Computed values

Q: What does HSE06 give for rhombohedral CaScTeSe (space group #160)?
A: The theoretical band gap Eg is 0.0 eV.

Task: estimate the PBEsol result for cubic Ra2MgSeO6 (space group #225).
Answer: VRH Poisson's ratio 0.279, polycrystalline P-wave velocity 5.007 km s⁻¹, S-wave velocity of the polycrystalline material 2.773 km s⁻¹ and elastic Debye temperature θD 389.2 K

Task: estimate the PBEsol result for rhombohedral ordered ScSb0.5As0.5 (space group #166).
Answer: mean density of states in a window of roughly ±0.2 eV centred on EF 0.199 states/eV per atom, ⟨vF⟩ 6.633 10⁵ m/s, VRH shear modulus G 44.46 GPa, E_Hill 112.9 GPa, elastic stiffness coefficient c11 134.5 GPa and elastic stiffness coefficient c12 45.28 GPa

Task: estimate the PET-OMAD-S (machine-learned potential) result for tetragonal Ta2NbRu (space group #123) (remark: without LO-TO splitting).
Answer: top zone-centre optical mode 241 cm-1

Task: estimate the HSE06 result for Cu6InGa (space group P-6m2).
Answer: theoretical band gap Eg 0.0 eV

Task: estimate the r2SCAN result for monoclinic SnTaNbO6 (space group #8).
Answer: lowest Γ-point phonon frequency excluding acoustic modes (imaginary reported as negative) -67.43 cm-1, mean high-frequency relative permittivity 4.789 and mean long-wavelength refractive index 2.188

Q: What does HSEsol give for full-Heusler Co2FeSi (uniaxial strain ∥ [001]: -2.4%)?
A: The theoretical band gap Eg is 0.0 eV.

Task: estimate the PBEsol result for Co3Ag3O4 (space group R-3m) (remark: not the ground state).
Answer: mean density of states in a window of roughly ±0.2 eV centred on EF 1.254 states/eV per atom, spin polarisation in the vicinity of the Fermi level -36.43 % and highest spin magnetic moment among all atomic sites 1.619 μB

Q: What does HSE06 give for tetragonal Ba3PtO4 (space group #139)?
A: The lattice parameter a is 6.375 Å, the lattice constant c is 7.132 Å, the density ρ is 7.688 g/cc and the average nearest-neighbour interatomic distance is 2.301 Å.

Task: estimate the SevenNet-l3i5 (machine-learned potential) result for Sc2FeCuCo4C2 (space group I4/mmm) (at 2 GPa) (remark: without LO-TO splitting).
Answer: top zone-centre optical mode 624 cm-1

Task: estimate the MACE-MPA-0 (machine-learned potential) result for trigonal Zr3Nb2MoN6 (space group #156) (remark: without LO-TO splitting).
Answer: top zone-centre optical mode 595 cm-1

Q: What does PET-MAD-S 1.6 (machine-learned potential) give for orthorhombic ordered In0.75Al0.25P0.25Sb0.75 (space group #38)?
A: The E_form is -0.3 eV atom⁻¹.

Q: What does MACE-MPA-0 (machine-learned potential) give for tetragonal RbCuSe (space group #139) (remark: without LO-TO splitting)?
A: The top zone-centre optical mode is 325 cm-1.

Q: What does HISS+SOC give for rhombohedral CdGa4Bi4Te (space group #160) ((11-20) in-plane biaxial strain of +3%, no out-of-plane cell relaxation)?
A: The theoretical band gap Eg is 0.0 eV.

Task: estimate the LDA result for trigonal CaMn2As2 (space group #164) (remark: not the ground state).
Answer: net spin moment 1.6 μ_B/atom

Task: estimate the PBEsol result for orthorhombic AlNiCu2 (space group #25) (fixed IrNiCu2 cell).
Answer: room-temperature resistivity 6 uOhm cm

Task: estimate the SG4 result for tetragonal Zr2InMg (space group #123) (remark: without LO-TO splitting).
Answer: top zone-centre optical mode 245 cm-1

Q: What does PBEsol give for Al3P2Sb (space group I-4m2)?
A: The lowest Γ-point phonon frequency excluding acoustic modes (imaginary reported as negative) is 77.99 cm-1, the Tr(κL)/3 at 300 K is 26.51 W/m·K, the κ_lat ⊥ c at 300 K is 31.03 W/m·K and the average κL at 300 K (isotopically pure) is 26.85 W/m·K.

Task: estimate the PBEsol result for monoclinic Bi2TlO4F (space group #12).
Answer: theoretical lowest direct band-gap energy E_dir 1.657 eV

Q: What does HSE06+D3(BJ) give for monoclinic Au2H2SeS (space group #8)?
A: The volume is 19 Å3/atom.

Task: estimate the MACE-MPA-0 (machine-learned potential) result for orthorhombic ordered LaAl0.5Ga0.5 (space group #38).
Answer: volume 29 Å3/atom

Task: estimate the LDA result for hexagonal Ti2Al (space group #189).
Answer: E_form -0.3 eV atom⁻¹

Task: estimate the MACE-MPA-0 (machine-learned potential) result for triclinic ordered KSnTe0.5Se2.5 (space group #1).
Answer: incompressibility 15 GPa

Task: estimate the MACE-MPA-0 (machine-learned potential) result for tetragonal AuBiO4 (space group #82) (remark: doubtful: it relaxed to a cell whose proportions differ from the given one's by over 8%).
Answer: VRH shear modulus G 10.27 GPa, E_Hill 27.45 GPa, elastic stiffness coefficient c11 64.42 GPa, elastic stiffness coefficient c12 0.21 GPa, elastic stiffness coefficient c13 14.88 GPa and elastic stiffness coefficient c33 63.84 GPa

Task: estimate the r2SCAN result for tetragonal lithium tetraiodoaluminate (space group #82) ((100) in-plane biaxial strain of -1.5%, no out-of-plane cell relaxation).
Answer: E_strained − E_unstrained 1.075 meV per atom and average in-plane stress (σxx + σyy)/2 (tensile > 0) -0.294 GPa

Task: estimate the MEAM (force field) result for 4H-silicon carbide (space group #186) (under biaxial strain of -1% in the (11-20) plane).
Answer: volume 10 Å3/atom
Experimentally, unstrained SiC (R3m) has a volume of 10.36 Å³/atom (diffraction).

Task: estimate the rSCAN result for trigonal ordered VS1.5Te0.5 (space group #156) (fixed Ge2S3Te cell).
Answer: net spin moment 0.4 μ_B/atom

Q: What does mTASK give for trigonal Al3As2Sb (space group #156) (under biaxial strain of +1% in the (0001) plane)?
A: The theoretical band gap Eg is 2.0 eV.

Task: estimate the HSEsol+SOC result for monoclinic BeGePAs (space group #9).
Answer: theoretical band gap Eg 1.2 eV

Task: estimate the r2SCAN+rVV10 result for monoclinic AlScGe2O7 (space group #5).
Answer: E_form -2.6 eV atom⁻¹

Task: estimate the PBEsol result for TiTaNbMo3 (space group Cmm2).
Answer: volume 16 Å3/atom

Q: What does HSE06 give for orthorhombic Nb2MoPt (space group #71)?
A: The volume is 16 Å3/atom.